Simulation summary

According to r2SCAN, hollandite Ru4KO8 has a largest atomic moment of 0.80 μB, a magnetisation of 0.00 T, a size of the spin polarisation at Fermi level of 0.00 % and a lead of parallel spins over the best other order of -65 meV per magnetic atom.

According to PBEsol, cubic SnNiCoSc (#216) (remark: the magnetic order is undecided) has a largest atomic moment of 0.47 μB, a magnetisation of 0.00 T, a size of the spin polarisation at Fermi level of 0.00 % and a lead of parallel spins over the best other order of -1 meV per magnetic atom.

At the r2SCAN level, Fe3Zn (Fm-3m) shows a largest atomic moment of 2.89 μB, a magnetisation of 1.90 T, a size of the spin polarisation at Fermi level of 18 % and a lead of parallel spins over the best other order of 124 meV per magnetic atom.

According to r2SCAN, V2NiSbPo (P-6m2) has a largest atomic moment of 2.42 μB, a magnetisation of 0.00 T, a size of the spin polarisation at Fermi level of 0.00 % and a lead of parallel spins over the best other order of -140 meV per magnetic atom.

According to r2SCAN, Y7Ge (Pnma) has a largest atomic moment of 0.38 μB, a magnetisation of 0.17 T, a size of the spin polarisation at Fermi level of 6 % and a lead of parallel spins over the best other order of 5 meV per magnetic atom.

At the PBEsol level, tetragonal TiMnN (#123) shows a largest atomic moment of 1.70 μB, a magnetisation of 0.15 T, a size of the spin polarisation at Fermi level of 69 % and a lead of parallel spins over the best other order of 5 meV per magnetic atom.

At the r2SCAN+U level, orthorhombic RuNiZnO4 (#74) shows a largest atomic moment of 1.64 μB, a magnetisation of 0.00 T and a lead of parallel spins over the best other order of -50 meV per magnetic atom.

According to r2SCAN+U, triclinic CoCuO2 (#2) has a largest atomic moment of 2.77 μB, a magnetisation of 0.08 T and a lead of parallel spins over the best other order of -40 meV per magnetic atom.

According to r2SCAN+rVV10, monoclinic Cr4Sb2P3 (#12) (remark: the magnetic order is undecided) has a largest atomic moment of 2.82 μB, a magnetisation of 0.43 T, a size of the spin polarisation at Fermi level of 32 % and a lead of parallel spins over the best other order of -64 meV per magnetic atom.

According to r2SCAN, cubic FeMn3Ti4 (#229) has a largest atomic moment of 2.15 μB, a magnetisation of 0.35 T and a size of the spin polarisation at Fermi level of 58 %.

At the r2SCAN level, Ba3V4Ag3 (Cmcm) shows a largest atomic moment of 1.97 μB, a magnetisation of 0.00 T and a size of the spin polarisation at Fermi level of 7 %.

According to r2SCAN, orthorhombic Mn3BaSe4 (#62) has a largest atomic moment of 4.29 μB, a magnetisation of 0.00 T and a lead of parallel spins over the best other order of -92 meV per magnetic atom.

At the r2SCAN+U+rVV10 level, triclinic CoSbO6P (#2) shows a largest atomic moment of 2.61 μB, a magnetisation of 0.00 T and a lead of parallel spins over the best other order of -1 meV per magnetic atom.

According to r2SCAN+U, monoclinic FeCsO2 (#14) has a largest atomic moment of 3.70 μB, a magnetisation of 0.00 T and a lead of parallel spins over the best other order of -311 meV per magnetic atom. Experimentally, FeCsO2 (Pbca) has an ordered moment of 3.9 μB (for Fe, neutron powder diffraction).

At the r2SCAN+U level, triclinic Nb2TiO4 (#1) shows a largest atomic moment of 1.07 μB and a magnetisation of 0.00 T.

At the PBEsol level, cubic Al3GaFe4 (#229) shows a largest atomic moment of 0.70 μB, a magnetisation of 0.34 T, a size of the spin polarisation at Fermi level of 73 % and a lead of parallel spins over the best other order of 18 meV per magnetic atom.